Calculations on a neutral vacant tellurium site (Va_Te) (4-fold site) in Cd₂HgTe₃ (space group C2, no. 5) (24-atom cell) with HSE06 yield a theoretical widest gap near the Fermi level of 0.682 eV and a theoretical gap between filled and empty levels of 0.682 eV.

Calculations on a neutral vacant silver site (Va_Ag) in Ba₂AgO₆I (space group R-3, no. 148) (40-atom cell) with HSE06 yield a theoretical widest gap near the Fermi level of 2.340 eV and a theoretical gap between filled and empty levels of 0.000 eV.

With r2SCAN0, we obtain for a neutral vacant iodine site (Va_I) in chromium(III) iodide (space group P-31m, no. 162) (24-atom cell) (remark: doubtful) a theoretical widest gap near the Fermi level of 1.234 eV and a theoretical gap between filled and empty levels of 1.234 eV. In experiments on undoped CrI3 (phase not stated), the optical gap is 1.3 eV (single crystal, 1.5 K, absorption edge, in saturating magnetic field, optical absorption).

Calculations on a substitutional rhenium impurity at the iron site (Re_Fe) (8-fold site) in Fe₃Al₂Si₃ (space group P-1, no. 2) (1 in 18) with r²SCAN yield a theoretical widest gap near the Fermi level of 0.294 eV and a theoretical gap between filled and empty levels of 0.000 eV. Measurements on undoped Fe3Al2Si3 (P-1) find a band gap of 0.18 eV (polycrystal, Arrhenius plot of resistivity).

Calculations on a substitutional indium impurity at the tin site (In_Sn) in thallium tin trichloride (space group R-3, no. 148) (1 in 6) with HSE06 yield a theoretical widest gap near the Fermi level of 1.507 eV, a theoretical gap between filled and empty levels of 1.145 eV, a net spin moment of the cell of 1 μB and a largest spin moment on one atom of 0.400 μB.

Calculations on a neutral Mg vacancy (site 3 of 3) in Mg3Hg2ZnTe6 (space group P3m1) (36-atom cell) with r2SCAN50 (remark: doubtful: the moment doesn't fit the electron count, so bands are partly filled on this k-mesh) yield a theoretical widest gap near the Fermi level of 1.253 eV, a theoretical gap between filled and empty levels of 0.000 eV, a net spin moment of the cell of 1 μB and a largest spin moment on one atom of 0.595 μB.

Calculations on I substituting for Se in stannite Cu2HgSnSe4 (space group I-42m) (1 in 16) with HSE06 yield a theoretical widest gap near the Fermi level of 0.242 eV and a theoretical gap between filled and empty levels of 0.000 eV. In the lab, undoped Cu2HgSnSe4 (stannite, I-42m) shows a band gap of 0.17 eV (300 K, direct).

Calculations on a neutral vacant sulfur site (Va_S) (site 3 of 3) in ordered MoS₁.₅Te₀.₅ (space group P2/m, no. 10) (24-atom cell) with HSE03 yield a theoretical widest gap near the Fermi level of 0.221 eV and a theoretical gap between filled and empty levels of 0.221 eV.

Calculations on a substitutional chlorine impurity at the oxygen site (Cl_O) (3-fold site) in La₂PbSnO₆ (space group R3, no. 146) (1 in 24) with optB86b-vdW yield a theoretical widest gap near the Fermi level of 1.645 eV and a theoretical gap between filled and empty levels of 0.000 eV.

Calculations on RbMgSbBr₆ (space group P312, no. 149) with HSE06 yield a theoretical widest gap near the Fermi level of 3.813 eV and a theoretical gap between filled and empty levels of 3.813 eV.

With r2SCAN+D3(BJ)-ATM, we obtain for zinc-blende beryllium sulphide (space group F-43m, no. 216) a theoretical widest gap near the Fermi level of 3.564 eV and a theoretical gap between filled and empty levels of 3.564 eV. As measured, it has a band gap of 5.5 eV.

With HSE06, we obtain for a neutral O vacancy (site 4 of 4) in GdBiO3 (space group Cm) (30-atom cell) a theoretical widest gap near the Fermi level of 2.129 eV, a theoretical gap between filled and empty levels of 1.683 eV, a net spin moment of the cell of 42 μB and a largest spin moment on one atom of 6.925 μB. In experiments on undoped GdBiO3 (fluorite-type cubic, Fm-3m), the band gap is 2.25 eV (powder, UV-Vis diffuse reflectance).

Calculations on Ga₇AlAs₇Sb (space group R3m, no. 160) with HSE06 yield a theoretical widest gap near the Fermi level of 0.525 eV and a theoretical gap between filled and empty levels of 0.525 eV.

Calculations on a substitutional oxygen impurity at the nitrogen site (O_N) in Al₄NP₃ (space group Cm, no. 8) (25% O) with r2SCAN+rVV10 yield a theoretical widest gap near the Fermi level of 1.105 eV and a theoretical gap between filled and empty levels of 0.000 eV.

Calculations on a substitutional vanadium impurity at the germanium site in thortveitite-type scandium pyrogermanate (space group C2/m, no. 12) (1 in 6) with HSE06 yield a theoretical widest gap near the Fermi level of 2.921 eV, a theoretical gap between filled and empty levels of 2.921 eV, a net spin moment of the cell of 1 μB and a largest spin moment on one atom of 0.789 μB.

With GFN1-xTB (tight binding), we obtain for C substituting for Ge (site 2 of 2) in SnGe2Si9 (space group R3) (1 in 8) a theoretical widest gap near the Fermi level of 0.287 eV and a theoretical gap between filled and empty levels of 0.287 eV.

With r2SCAN0, we obtain for ReSTe (space group I-4m2) a theoretical widest gap near the Fermi level of 1.332 eV and a theoretical gap between filled and empty levels of 1.332 eV.

Calculations on a neutral copper interstitial defect (Cuᵢ) in Pb₄Sn₂Se₃Te₃ (space group P1, no. 1) (24-atom cell) with HSE06 yield a theoretical widest gap near the Fermi level of 0.399 eV and a theoretical gap between filled and empty levels of 0.000 eV.

Calculations on a substitutional molybdenum impurity at the zinc site (Mo_Zn) in stannite CZGS (space group I-42m, no. 121) (1 in 5) with HISS (remark: doubtful: the cell isn't fully relaxed) yield a theoretical widest gap near the Fermi level of 1.235 eV, a theoretical gap between filled and empty levels of 1.235 eV, a net spin moment of the cell of 2 μB and a largest spin moment on one atom of 1.325 μB. When undoped Cu2ZnGeS4 (stannite, I-42m) is measured, the band gap is 2.25 eV (300 K, direct).

Calculations on a neutral Te vacancy in Pb3Se2Te (space group P-3m1) (24-atom cell) with AK13 yield a theoretical widest gap near the Fermi level of 0.313 eV and a theoretical gap between filled and empty levels of 0.313 eV.

With DD-RSH-CAM, we obtain for a substitutional antimony impurity at the bismuth site (Sb_Bi) in CsGeBiBr₆ (space group P312, no. 149) (25% Sb) a theoretical widest gap near the Fermi level of 4.691 eV and a theoretical gap between filled and empty levels of 4.691 eV.

Calculations on Gd substituting for Cd in stannite Cu2CdSnS4 (space group I-42m) (1 in 4) with HISS yield a theoretical widest gap near the Fermi level of 1.204 eV and a theoretical gap between filled and empty levels of 0.000 eV. In experiments on undoped Cu2CdSnS4 (I-42m), the band gap is 1.41 eV.

With PBEsol0, we obtain for ScGe₂TaO₈ (space group I-4, no. 82) a theoretical widest gap near the Fermi level of 6.077 eV and a theoretical gap between filled and empty levels of 6.077 eV.

Calculations on a neutral Al vacancy (next to 1 As and 3 Sb) in Al4P2AsSb (space group P3m1) (72-atom cell) with r²SCAN (remark: doubtful) yield a theoretical widest gap near the Fermi level of 0.335 eV.